Simulation summary

HSE06 run on Cu3ScSe3 in R-3 finished: theoretical minimum direct band gap = 1.83 eV, theoretical Eg^SOC = 1.57 eV
HSE06 run on AgGa2Te3I in P1 finished: theoretical minimum direct band gap = 2.07 eV
HSE06 run on MgFeTi4O10 in Amm2 finished: theoretical minimum direct band gap = 2.05 eV, crystallographic density Dx = 3.94 g cm⁻³, decomposition energy ΔEd (compound minus competing phases) = 0 meV atom⁻¹; vs measured: Mg0.5Fe0.5Ti2O5 (alloy, pseudobrookite, Cmcm): density 3.904 g/cm³ (X-ray)
HSE06 run on double perovskite Ca2GdTaO6 finished: theoretical minimum direct band gap = 5.48 eV, theoretical Eg^SOC = 5.39 eV
r²SCAN+U run on FeGa2O4 in Imma finished: theoretical minimum direct band gap = 0.73 eV
HSE06 run on OsPS in P21/c finished: theoretical minimum direct band gap = 2.08 eV, theoretical Eg^SOC = 1.57 eV
HSE06 run on CaZn2O3 in Imm2 finished: theoretical minimum direct band gap = 3.37 eV
HSE06 run on Ca3SiBr2 in C2/m finished: theoretical minimum direct band gap = 1.20 eV
HSE06 run on Rb2P2S6 in Immm finished: theoretical minimum direct band gap = 2.76 eV, theoretical Eg^SOC = 2.74 eV
HSE06+D3 run on C18H10O3NSF5 in P21 finished: theoretical minimum direct band gap = 4.16 eV, crystallographic density Dx = 1.71 g cm⁻³, decomposition energy ΔEd (compound minus competing phases) = 375 meV atom⁻¹
HSE06 run on Na3BiO4 in P2/c finished: theoretical minimum direct band gap = 2.72 eV; vs measured: band gap 2.61 eV (monoclinic, powder)
HSE06 run on CuMn2V3(PO4)6 in P1 finished: theoretical minimum direct band gap = 2.54 eV, crystallographic density Dx = 3.43 g cm⁻³, decomposition energy ΔEd (compound minus competing phases) = 31 meV atom⁻¹
HSE06 run on Zn3Al2Te6 in R3 finished: theoretical minimum direct band gap = 2.53 eV
HSE06 run on CuCrTeO6 in P42nm finished: theoretical minimum direct band gap = 0.95 eV
HSE06 run on KMgCl3 (potassium magnesium trichloride) in Pm-3m finished: theoretical minimum direct band gap = 6.39 eV
HSE06 run on K3Mg2H7 in I4/mmm finished: theoretical minimum direct band gap = 4.86 eV